trigonal MgCd4Zn3Se8 (magnesium cadmium zinc selenide) (space group P3m1, no. 156) (on the lattice of MgCd4Zn3S8) was studied in HSE06 hybrid DFT, where its average nearest-neighbor distance ⟨dNN⟩ equals 2.439 Å and its Se-site bond length averaged over the 4 nearest neighbours equals 2.468 Å. CrIrPd6 (space group P4/mmm) was studied in PBEsol+DMFT, where its theoretical energy gap equals 0.0 eV. Within rev-vdW-DF2, trigonal PtSSe (space group P3m1, no. 156) (+3% biaxial strain in the (0001) plane) is found to have a N(E) within ~0.4 eV of EF of 0.256 states/eV per atom, a strain energy of 19.17 meV atom⁻¹ and an average in-plane stress (tensile positive) of 5.387 GPa. Within MACE-MPA-0 (machine-learned potential), orthorhombic InAl3PSb3 (space group Pmm2, no. 25) is found to have a lowest optical phonon frequency at Γ (imaginary shown as negative) of 44.89 cm-1. tetragonal LiLa2AgO2S2 (space group P-4m2, no. 115) was studied in DFT (PBEsol), where its theoretical energy gap equals 2.3 eV. Within PET-OMat-S (machine-learned potential), trigonal ordered Rb0.5K2.5P (space group P3m1, no. 156) is found to have an elastic tensor component C44 of 5.07 GPa, a νH of 0.320, a speed of sound (longitudinal, polycrystalline) of 3.235 km s⁻¹, an isotropic aggregate VS of 1.666 km s⁻¹ and a θD from the mean sound velocity of 166.4 K. monoclinic Ga2Al4N3P3 (space group Cm, no. 8) (-1% biaxial strain in the (100) plane) was studied in DFT (PBEsol) (remark: doubtful: the gap is so narrow that the bands may be crossed or inverted), where its theoretical energy gap equals 0.1 eV. ScCuO3 (space group Pbcm) was studied in r2SCAN meta-GGA, where its theoretical Eg^dir equals 1.461 eV. Within DFT (PBEsol), monoclinic Al3Ga3S6TeSe2 (space group Cm, no. 8) (+2% biaxial strain in the (001) plane) is found to have an average electron effective mass of 0.21 m_0. Within DFT (PBEsol), LiCrS2 (space group C2/m) (at 1.5 GPa) is found to have a longest Li–neighbour distance in the first coordination sphere of 2.549 Å and a volumetric strain of -2.090 %. trigonal Li2NbF6 (lithium niobium fluoride) (space group P-31m, no. 162) was studied in r2SCAN meta-GGA, where its bulk modulus B equals 66 GPa. YInS3 (space group Cmc21) was studied in HSE06+D3(BJ), where its theoretical Eg^dir equals 2.880 eV and its median photon energy hν for optical transitions equals 6.824 eV. trigonal BeCdHgSe3 (beryllium cadmium mercury selenide) (space group P3m1, no. 156) (+0.5% biaxial strain in the (0001) plane) was studied in ωB97X, where its theoretical energy gap equals 5.6 eV. rhombohedral Pb2Zn3Se3Te2 (space group R3m, no. 160) (at 1 GPa) was studied in GW (G₀W₀@r2SCAN), where its theoretical Eg^dir equals 1.570 eV. Within HSE06 hybrid DFT, BeCdZnSe3 (space group Imm2) is found to have a cell volume per atom of 23 Å^3/atom. Within PET-OMat-S (machine-learned potential), RhNi3Ag4 (space group R3m) (remark: without LO-TO splitting) is found to have a highest optical phonon frequency at Γ of 256 cm-1. Within r2SCAN meta-GGA, C40 MoSi2 (-0.5% uniaxial strain along [11-20]) is found to have a cell volume per atom of 13 Å^3/atom. In experiments on unstrained MoSi2 (I4/mmm), the volume is 13.42 Å³/atom (diffraction). Mg3NbAu4 (space group P4/mmm) (+1% biaxial strain in the (001) plane) was studied in HSE06 hybrid DFT (remark: doubtful: the k-mesh, or the interpolation on it, may be too coarse), where its N(E) within ~0.2 eV of EF equals 0.366 states/eV per atom. trigonal HfZrSbAs (space group P-3m1, no. 164) was studied in r2SCAN meta-GGA, where its N(E) within ~0.4 eV of EF equals 0.287 states/eV per atom and its total-energy difference E − E(ordered P-6m2) equals 1.526 meV atom⁻¹. tetragonal ScPt2Ga7 intermetallic (space group I4/mmm, no. 139) (+1.2% biaxial strain in the (110) plane) was studied in DFT (PBEsol), where its cell volume per atom equals 17 Å^3/atom. RhZn2Ga (space group P21/m) was studied in r2SCAN meta-GGA, where its N(E) within ~0.2 eV of EF equals 0.360 states/eV per atom. hexagonal IrPb intermetallic (space group P6_3/mmc, no. 194) was studied in r2SCAN meta-GGA, where its elastic tensor component C13 equals 123.9 GPa, its elastic tensor component C33 equals 241.2 GPa, its elastic tensor component C44 equals 82.02 GPa, its νH equals 0.343, its speed of sound (longitudinal, polycrystalline) equals 3.650 km s⁻¹ and its isotropic aggregate VS equals 1.786 km s⁻¹. NbRuFeIn (space group F-43m) (+3% biaxial strain in the (001) plane) was studied in BEEF-vdW, where its N(E) within ~0.2 eV of EF equals 0.303 states/eV per atom, its average Fermi velocity equals 1.795 10⁵ m/s, its strain energy equals 26.56 meV atom⁻¹ and its average in-plane stress (tensile positive) equals 9.062 GPa. Within r2SCAN+rVV10, monoclinic C4H4Cl2HgN2O (space group P2_1/c, no. 14) (at 3 GPa) is found to have a theoretical energy gap of 3.0 eV.